DFT results

Crystal & Symmetry & Case & Theory & Remark & Highest zone-center phonon [cm-1] & observed \\
\hline
Mo4S2Se3Te3 & P3m1 & - & rVV10 & without LO-TO splitting & 391 & - \\
W$_{2}$Mo$_{2}$S$_{5}$Se$_{3}$ & No. 156 & +3.6% biaxial strain in the (0001) plane, other dimensions held & PET-MAD-S 1.6+D3(BJ) (machine-learned potential) & without LO-TO splitting & 413 & - \\
TiAl & No. 187 & - & r²SCAN & without LO-TO splitting & 346 & - \\
Zr2WMoS8 & P3m1 & - & GFN1-xTB (tight binding) & doubtful: it relaxed to a cell whose proportions differ from the given one's by over 8%; without LO-TO splitting & 392 & - \\
NaMgSb & No. 129 & -3.6% biaxial strain in the (001) plane & PBE & without LO-TO splitting & 289 & - \\
InBAl2As4 & Pm & - & PET-MAD-S 1.6 (machine-learned potential) & without LO-TO splitting & 565 & - \\
LaYAl$_{2}$O$_{6}$ & No. 123 & +1.6% uniaxial strain along [001] & PBEsol & without LO-TO splitting & 793 & - \\
B2 PtAl & Pm-3m & - & r²SCAN & without LO-TO splitting & 223 & - \\
HfNiSi & No. 216 & - & PET-OMat-S (machine-learned potential) & without LO-TO splitting & 306 & - \\
Mn6IrNiN2 & P4/mmm & - & r²SCAN & without LO-TO splitting & 745 & - \\
CuAu-ordered InGaSb2 & P-4m2 & - & PET-MAD-S 1.6 (machine-learned potential) & without LO-TO splitting & 203 & - \\
LiAg2Ga & Fm-3m & on the lattice of LiAg2Al & PBEsol & without LO-TO splitting & 354 & - \\
cubic ZrO$_{2}$ & - & - & revPBE & without LO-TO splitting & 547 & ZrO2 (monoclinic, P21/c): highest zone-centre phonon 753 cm⁻¹ (powder, Raman spectroscopy) \\
SnO & No. 31 & -1.2% biaxial strain in the (010) plane & LDA & without LO-TO splitting & 471 & - \\
Al2SeS & R3m & - & optB88-vdW & without LO-TO splitting & 471 & - \\
AgCd2InS4 & Pmn21 & - & PET-MAD-S 1.6 (machine-learned potential) & without LO-TO splitting & 316 & - \\
NaLaTi$_{2}$S$_{6}$ & No. 123 & - & MACE-MPA-0 (machine-learned potential) & without LO-TO splitting & 360 & - \\
Sr$_{2}$NCl & No. 166 & -4.5% biaxial strain in the (0001) plane & PBE & without LO-TO splitting & 421 & - \\
ZnHgS2 & P-4m2 & - & Stillinger-Weber (force field) & without LO-TO splitting & 442 & - \\
Co$_{2}$PtPdNi$_{4}$ & No. 47 & - & MACE-MPA-0 (machine-learned potential) & without LO-TO splitting & 233 & - \\
Pb$_{4}$MgSe$_{3}$Te$_{2}$ & No. 160 & - & PBE & without LO-TO splitting & 205 & - \\
Al$_{3}$P$_{2}$As & No. 156 & - & GFN1-xTB (tight binding) & without LO-TO splitting & 414 & - \\
InSc$_{3}$AlN$_{5}$ & No. 8 & - & PET-OMAD-S (machine-learned potential) & without LO-TO splitting & 645 & - \\
HfZrF$_{8}$ & No. 21 & - & PET-MAD-S 1.6+D3(BJ) (machine-learned potential) & without LO-TO splitting & 570 & - \\